[B3PW91] Zn3S2Se (P63mc), at 2 GPa: calculated electronic band gap = 3.2 eV
[DFT (LDA)] GeBi2Sb2S7 (P3m1): calculated electronic band gap = 0.2 eV
[DFT (r2SCAN)] wurtzite zinc monoselenide, +3% strain along the [11-20] axis, no transverse cell relaxation: calculated electronic band gap = 1.8 eV [experimental value: unstrained ZnSe (wurtzite, P63mc): band gap = 2.8 eV]
[LC-ωPBE] wolframite-type MnMoO4 (P2/c): calculated electronic band gap = 6.5 eV
[DFT-PBEsol] cubic Co₇Al (No. 225), under biaxial strain of +0.8% in the (001) plane: calculated electronic band gap = 0.0 eV
[hybrid DFT (HSE06)] SmSF (P4/nmm) (remark: doubtful): calculated electronic band gap = 1.0 eV [experimental value: band gap = 2.53 eV (optical absorption edge)]
[HISS] trigonal W₅Se₆Te₄ (No. 164): calculated electronic band gap = 0.0 eV
[DFT-PBEsol] FePt6Cd (P4/mmm): calculated electronic band gap = 0.0 eV
[DFT (r2SCAN)] hexagonal Mn₂CSb (No. 194): calculated electronic band gap = 0.0 eV
[PBEsol+DMFT] CoCuAs (F-43m): calculated electronic band gap = 0.0 eV
[LC-ωPBE] orthorhombic C₂H₆S₂ (No. 19): calculated electronic band gap = 11.0 eV
[SCAN] triclinic BiF₄ (No. 1): calculated electronic band gap = 1.3 eV